DFT results

Formula & Space group & Case & Functional & Remark & Work function Φ [eV] & expt. \\
\hline
MnPt$_{3}$ & - & thin film exposing the (111) face, thickness ≈ 9 Å, Nb substituted for the outermost Mn & GGA-PBEsol & - & 5.47 & - \\
CuSnO$_{2}$ & P4mm, no. 99 & two-dimensional (2D) nanosheet, 1-layer & PBEsol+D3 & doubtful & 5.04 & - \\
titanium disilicide (TiSi$_{2}$) & - & thin film exposing the (100) face, thickness ≈ 7 Å, Ta substituted for the outermost Ti & GGA-PBEsol & - & 4.21 & - \\
Bi4PO4Cl & C2/m & (010) surface, 5.8 Å film & GGA-PBE & doubtful & 3.59 & - \\
nickel disilicide (NiSi$_{2}$) & Fm$\bar{3}$m, no. 225 & (111) facet, 18.7 Å thick layer & r²SCAN & - & 4.68 & NiSi2 (Fm-3m): work function = 5.03 eV \\
hexagonal close-packed technetium & - & (10$\bar{1}$0) facet, 9.4 Å thick layer & GGA-PBEsol & - & 4.57 & Tc (P63/mmc): work function = 4.88 eV (polycrystal) \\
L12 AlFe$_{3}$ & - & (111) facet, 8.3 Å thick layer & GGA-PBEsol & - & 4.92 & - \\
B$_{2}$NP & R3m, no. 160 & (11$\bar{2}$0) facet, 13.0 Å thick layer & PW91 & - & 4.50 & - \\
PdNi & Pmmn, no. 59 & (100) facet, 9.4 Å thick layer & GGA-PBE & - & 4.58 & - \\
PdNiGaAs & Pmn2$_{1}$, no. 31 & (010) facet, 16.9 Å thick layer & GGA-PBEsol & - & 4.90 & - \\
Mg$_{2}$Sn$_{2}$As$_{3}$ & R3m, no. 160 & (11$\bar{2}$0) facet, 4.1 Å thick layer & r²SCAN & - & 4.81 & - \\
alpha-tungsten disilicide & - & (001) facet, 11.8 Å thick layer & DFT-LDA & - & 4.67 & WSi2 (I4/mmm): work function = 4.62 eV \\
GaP & - & (10-10) film, about 10 Å thick, with Sb for the outermost P & rSCAN & - & 3.85 & - \\
titanium mononitride (TiN) & - & (001) facet, 10.6 Å thick layer & GGA-PBE & - & 2.91 & TiN (Fm-3m): work function = 4.7 eV \\
TiCoCuAl & Pmm2, no. 25 & (110) facet, 8.7 Å thick layer & GGA-PBEsol & - & 4.49 & - \\
CoCuAl$_{2}$ & Cmme, no. 67 & (110) facet, 8.5 Å thick layer & GGA-PBE & - & 4.66 & - \\
Ag$_{3}$In & P$\bar{3}$m1, no. 164 & (10$\bar{1}$0) facet, 7.8 Å thick layer & r²SCAN & - & 4.22 & - \\
Heusler Ru2TiSn & Fm-3m & (110) surface, 8.8 Å film & r²SCAN+rVV10 & - & 4.40 & - \\
VSnS$_{4}$ & P2/m, no. 10 & two-dimensional (2D) nanosheet, 2-layer-thick film & PBE+D3(BJ) & - & 5.97 & - \\
PbSiGe$_{2}$ & P3m1, no. 156 & (11$\bar{2}$0) facet, 10.6 Å thick layer & GGA-PBE & - & 4.18 & - \\
PdNb$_{2}$S$_{6}$ & C2/m, no. 12 & two-dimensional (2D) nanosheet, 1-layer & DFT-LDA & - & 5.73 & - \\
Ti4S4TeSe3 & P3m1 & sheet, 3 layers & r²SCAN+D3(BJ)-ATM+SOC & - & 5.49 & - \\
rhombohedral germanium monoselenide & - & two-dimensional (2D) nanosheet, 3-layer-thick film & optB88-vdW & doubtful & 5.24 & GeSe (Pnma): work function = 5.27 eV (photoemission) \\
niobium monoxide (NbO) & - & thin film exposing the (110) face, thickness ≈ 8 Å, Sb substituted for the outermost Nb & GGA-PBEsol & - & 3.40 & - \\
LuGa3 & Pm-3m & (111) surface, 9.6 Å film & GGA-PBEsol & - & 4.15 & - \\
ZrRuN$_{2}$ & R$\bar{3}$m, no. 166 & (11$\bar{2}$0) facet, 6.6 Å thick layer & GGA-PBEsol & - & 4.04 & - \\
PtCoO$_{2}$ delafossite & - & (11$\bar{2}$0) facet, 4.3 Å thick layer & GGA-PBE & - & 4.78 & - \\
Sn$_{6}$Ge$_{3}$PbSi$_{2}$ & C2, no. 5 & (100) facet, 6.6 Å thick layer & GGA-PBE & - & 4.59 & - \\
Co$_{2}$AsI & P$\bar{6}$m2, no. 187 & (11$\bar{2}$0) facet, 5.4 Å thick layer & GGA-PBEsol & - & 4.80 & - \\
TiS2 & - & sheet & DFT-LDA & - & 5.94 & - \\
metallic rhodium (Rh) & - & thin film exposing the (111) face, thickness ≈ 11 Å, Pd substituted for the outermost Rh & DFT-LDA & - & 5.45 & - \\
copper indium oxide (CuInO$_{2}$) & P3m1, no. 156 & (11$\bar{2}$0) facet, 8.6 Å thick layer & revPBE+D3(BJ) & - & 4.53 & - \\